DFT results

CuAgBr2 [R3m, #160] (uniaxially strained by -2% along [0001]) was studied in PET-OMat-S (machine-learned potential), where its average volume per atom equals 26.7 Å³ per atom.
ordered Ge0.75Si0.25 [P3m1, #156] was studied in GFN1-xTB (tight binding), where its average volume per atom equals 23.7 Å³ per atom.
FeNi2O3 [P-3m1, #164] ((10-10) biaxial strain, ε = +0.8%) was studied in SevenNet-l3i5 (machine-learned potential) (remark: not the ground state), where its average volume per atom equals 9.9 Å³ per atom.
Within LDA, bismuth antimonate [Pnna, #52] (pressurized to 5 GPa) is found to have an average volume per atom of 12.9 Å³ per atom. In the lab, BiSbO4 (C2/c) at ambient pressure shows a volume of 12.86 Å³/atom (293 K, diffraction).
SnPb3Se2Te2 [Pm, #6] was studied in rVV10, where its average volume per atom equals 33.2 Å³ per atom.
Within EAM (force field), MoCoNi2 [F-43m, #216] is found to have an average volume per atom of 12.5 Å³ per atom.
Within PET-OMAD-S (machine-learned potential), bcc molybdenum (uniaxially strained by +2.4% along [111]) is found to have an average volume per atom of 15.4 Å³ per atom. Experimentally, unstrained Mo (Im-3m) has a volume of 15.58 Å³/atom (diffraction).
LuAg2In [Fm-3m] was studied in PBEsol, where its average volume per atom equals 19.6 Å³ per atom.
Within r2SCAN, NaSn2As2 [R-3m, #166] ((0001) biaxial strain, ε = -1.5%) is found to have an average volume per atom of 25.3 Å³ per atom. In the lab, unstrained NaSn2As2 (R-3m) shows a volume of 25.55 Å³/atom (diffraction).
Within PBE, WAl5 [P6322, #182] is found to have an average volume per atom of 15.5 Å³ per atom.
Within r2SCAN, HfZr5N6 [P-6m2, #187] ((10-10) biaxial strain, ε = -1%) is found to have an average volume per atom of 11.8 Å³ per atom.
HfNbGe2O8 [P-4m2, #115] (pressurized to 3 GPa) was studied in PBE, where its average volume per atom equals 10.7 Å³ per atom.
Within PET-MAD-S 1.6 (machine-learned potential), In3Ga2P2As3 [R3m, #160] (pressurized to 1 GPa) is found to have an average volume per atom of 24.7 Å³ per atom.
Within PBEsol, Nb4P2O [P-6m2, #187] is found to have an average volume per atom of 15.3 Å³ per atom.
Within PBE, Na3GaO3 [C2/m, #12] is found to have an average volume per atom of 14.2 Å³ per atom.
Within PET-MAD-S 1.6 (machine-learned potential), ordered Sn0.25Ge0.375Si0.375 [Cm, #8] is found to have an average volume per atom of 24.5 Å³ per atom.
Ga4SbAs2P [P-42m, #111] was studied in PBE, where its average volume per atom equals 24.5 Å³ per atom.
SbFeO2F2 [C2/c, #15] was studied in PBEsol, where its average volume per atom equals 13.1 Å³ per atom. Measurements on it find a volume of 13.15 Å³/atom (293 K, diffraction).
Within PBE, marcasite-type RuP2 [Pnnm] is found to have an average volume per atom of 14.8 Å³ per atom. In the lab, it shows a volume of 14.42 Å³/atom (diffraction).
Within PBE, A15 V3Pt [Pm-3n] is found to have an average volume per atom of 13.9 Å³ per atom. In the lab, V3Pt (Pm-3n) shows a volume of 13.89 Å³/atom (diffraction).
Cd3HgSe2Te2 [Pmm2, #25] ((001) biaxial strain, ε = -2%) was studied in MACE-MPA-0 (machine-learned potential), where its average volume per atom equals 33.1 Å³ per atom.
Within PET-OMat-S (machine-learned potential), Ga3Al4P2As5 [Cm] is found to have an average volume per atom of 22.8 Å³ per atom.
Within SevenNet-l3i5 (machine-learned potential), HfZrTi2O8 [Cm, #8] is found to have an average volume per atom of 13.6 Å³ per atom.
Within PBE+U, Mg8FeCoO10 [Cm, #8] is found to have an average volume per atom of 12.3 Å³ per atom.